First-principles data

orthorhombic AgLuCsTe3 (Cmcm) by r²SCAN+rVV10 → 400–700 nm absorption cross section per volume of a sphere in water in the small-particle limit 3.2 μm²/μm³, 700–1350 nm absorption cross section per volume of a sphere in water in the small-particle limit 16 μm²/μm³
Cs6AuH2Br3 (C2/m) by r²SCAN+rVV10 shifted to the HSE06 gap → absorption threshold for vertical transitions at α = 1 μm⁻¹ 3.80 eV, theoretical onset–gap separation (E_onset − E_gap) 0.20 eV, absorption threshold for vertical transitions at α = 10 μm⁻¹ 4.48 eV, absorption coefficient at 589 nm from direct transitions 0.00 per μm, ideal PCE at 0.5 μm absorber thickness (direct transitions only) 0.3 %
orthorhombic MnSr2GeSe5 (Cmc21) by r²SCAN+rVV10 → minimum germanium–selenium bond distance d_min 2.34 Å, minimum manganese–selenium bond distance d_min 2.52 Å, minimum strontium–selenium bond distance d_min 3.02 Å
tetragonal ZnCeGeO (P4/nmm) by r2SCAN → ε2^inter(3 eV) 5.4, ε2^inter(5 eV) 11
V5FeIr4 (P4/mmm) by r2SCAN → average imaginary part of the interband relative permittivity (800–2500 nm) 42
orthorhombic SnZnTi4 (Pmmn) by r2SCAN → ⟨q_Bader⟩(Ti) 0.67 e, ⟨q_Bader⟩(Zn) -1.23 e, ⟨q_Bader⟩(Sn) -1.45 e
BaCaMgTe3 (Cmcm) by r²SCAN+rVV10 (remark: elastically unstable) → ρ 4.74 g cm⁻³
Au5ZnSb (P4/mmm) by r2SCAN → enthalpy of formation 0.0 eV/atom
orthorhombic ReSm2C2 (Pnma) by r2SCAN → CIELAB lightness 72, CIE a* -3, color parameter b* 4, chroma in the CIE L*a*b* colour space 5
orthorhombic EuCeB8 (Cmmm) by r2SCAN → enthalpy of formation -0.6 eV/atom
rhombohedral PuSr3Ba3O8 (R-3m) by HSE06 → theoretical smallest direct gap 3.31 eV
orthorhombic Rh3RuSc4 (Pmmm) by r2SCAN → scandium 3d occupation number per atom 1.8, band center ε_3d − EF of occupied Sc states -2.30 eV, ruthenium 4d occupation number per atom 7.6, band center ε_4d − EF of occupied Ru states -1.86 eV, rhodium 4d occupation number per atom 8.4, band center ε_4d − EF of occupied Rh states -2.65 eV
tetragonal Ti2CeSrO6 (I-42m) by r²SCAN+U → real part of the dielectric constant at a wavelength of 633 nm 3.3, imaginary part of the dielectric constant at a wavelength of 633 nm 0.40
Ni3PdSi4 (P21/m) by r2SCAN → elastic stiffness constant C44 99.6 GPa, elastic stiffness constant C55 128 GPa, elastic stiffness constant C66 118 GPa, elastic stiffness constant C15 -2.7 GPa, elastic stiffness constant C25 -1.2 GPa, elastic stiffness constant C35 -1.3 GPa
monoclinic VRbOF4 (P21/c) by r²SCAN shifted to the HSE06 gap → absorption threshold for vertical transitions at α = 1 μm⁻¹ 5.49 eV, theoretical onset–gap separation (E_onset − E_gap) 0.06 eV, absorption threshold for vertical transitions at α = 10 μm⁻¹ 6.27 eV, absorption coefficient at 589 nm from direct transitions 0.00 per μm, ideal PCE at 0.5 μm absorber thickness (direct transitions only) 0.0 %
tetragonal SnMgLa6 (P4/mmm) by r2SCAN → μ_0M_s 0.024 T, spin polarization at the Fermi level 3 %
hexagonal Zn2Cu3Ba (P6/mmm) by r2SCAN → maximum ρλ over the transport axes 16.7 ×10⁻¹⁶ Ω m²
orthorhombic Ru3La2Si5 (Ibam) by r2SCAN → lanthanum 5d occupation number per atom 2.3, band center ε_5d − EF of occupied La states -2.83 eV, lanthanum 4f occupation number per atom 0.2, band center ε_4f − EF of occupied La states -1.96 eV, ruthenium 4d occupation number per atom 7.5, band center ε_4d − EF of occupied Ru states -2.45 eV
monoclinic AuRh2Y6Te3 (C2/m) by r²SCAN+rVV10 → Y 4d partial density of states at the Fermi level per eV per Y atom 0.65, Rh 4d partial density of states at the Fermi level per eV per Rh atom 0.098, Au 5d partial density of states at the Fermi level per eV per Au atom 0.021, Te 5s partial density of states at the Fermi level per eV per Te atom 0.014, Te 5p partial density of states at the Fermi level per eV per Te atom 0.11
monoclinic Tl3K2RbI6 (C2/m) by r²SCAN+rVV10 → Vzz(Rb) -0.54 ×10²¹ V/m², quadrupole asymmetry parameter for rubidium 0.18, abs(CQ) for Rb 1.73 MHz, maximum rubidium nuclear quadrupole resonance (NQR) frequency 0.870 MHz, Vzz(K) -0.19 ×10²¹ V/m², quadrupole asymmetry parameter for potassium 0.15
trigonal NpAgLiBr6 (P-31c) by r²SCAN+U → silver 4d occupation number per atom 9.9, occupied Ag 4d band centre relative to the VBM -1.80 eV, neptunium 6d occupation number per atom 2.2, neptunium 5f occupation number per atom 3.8, occupied Np 5f band centre relative to the VBM -1.33 eV, bromine 4p occupation number per atom 5.4
UCo2Ge2 (I4/mmm) by r2SCAN → Vzz(Co) -1.45 ×10²¹ V/m², quadrupole asymmetry parameter for cobalt 0.00, abs(CQ) for Co 14.8 MHz, maximum cobalt nuclear quadrupole resonance (NQR) frequency 3.17 MHz, Vzz(Ge) 8.33 ×10²¹ V/m², quadrupole asymmetry parameter for germanium 0.00
tetragonal GaLaGe2 (P4/mmm) by r2SCAN → unscreened free-carrier plasma energy ħω_p 6.55 eV, minimum unscreened ħω_p over polarizations 6.02 eV, lowest plasmon frequency 14.58 eV, plasmonic quality factor −ε1/ε2 at 633 nm 1.1, solar energy absorption of an opaque layer 24 %, fraction of daylight transmitted by a 10-nm-thick film 21 %
tetragonal Fe2Cu2Sr3O5Se2 (I4/mmm) by r2SCAN → maximum sphere-projected spin moment 3.59 μ_B; vs measured: ordered moment = 3.6 μB (for Fe, 2 K, neutron powder diffraction)